Computed values

hexagonal CaLuNi₈B₂ (space group P6/mmm) by r²SCAN -> magnetization M 0.00 μB per atom
NaCdMoF6 (space group P312) by r²SCAN -> mass per unit volume 4.43 g/cm3, E_hull (compound itself excluded from the hull) 39 meV/atom, E_coh per atom 4.08 eV atom⁻¹
orthorhombic CoIrSe₂Br₄ (space group Fdd2) by r2SCAN+rVV10 -> magnetization M 0.00 μB per atom
MnFe4CoSi4 (space group Cm) by GGA-PBE -> largest atom-resolved magnetic moment 2.66 μB, magnetization 0.44 T, Fermi-level spin polarization magnitude 87 %, energy by which FM order is favored over the best competing order 1153 meV per magnetic atom
FeB2O4 (space group I-42d) by r2SCAN+U -> mass per unit volume 3.58 g/cm3, E_hull (compound itself excluded from the hull) -3 meV/atom
orthorhombic V₅MoGe₂B (space group Amm2) by r²SCAN -> magnetization M 0.00 μB per atom
Na2Mn2OSe2 (space group I4/mmm) by r²SCAN -> magnetization M 0.00 μB per atom
Ca2Co3Ni3B4 (space group P6/mmm) by r²SCAN -> magnetization M 0.00 μB per atom
orthorhombic ScNi₂Si₅ (space group Cmmm) by GGA-PBE -> mass per unit volume 4.32 g/cm3, E_hull (compound itself excluded from the hull) 69 meV/atom, E_coh per atom 5.01 eV atom⁻¹, DOS at E_F 0.28 per eV per atom
hexagonal BeNiO₃ (space group P6₃/mmc), spin polarization neglected by r²SCAN -> ΔH_f -1.39 eV atom⁻¹
orthorhombic KMnI₃ (space group Pnma) by a study of an altermagnet's splitting in HSE06 (with r2SCAN+U+rVV10's k-mesh correction) (remark: from a coarse k-mesh) -> mean AM spin splitting at the HSE06 level 0.013 eV
rhombohedral cesium hexafluorobromate (CsBrF₆) (space group R3̄m) by GGA-PBE -> cell volume per atom 20.4 Å^3/atom; vs experiment: CsBrF6 (R-3): volume 17.48 Å³/atom (diffraction)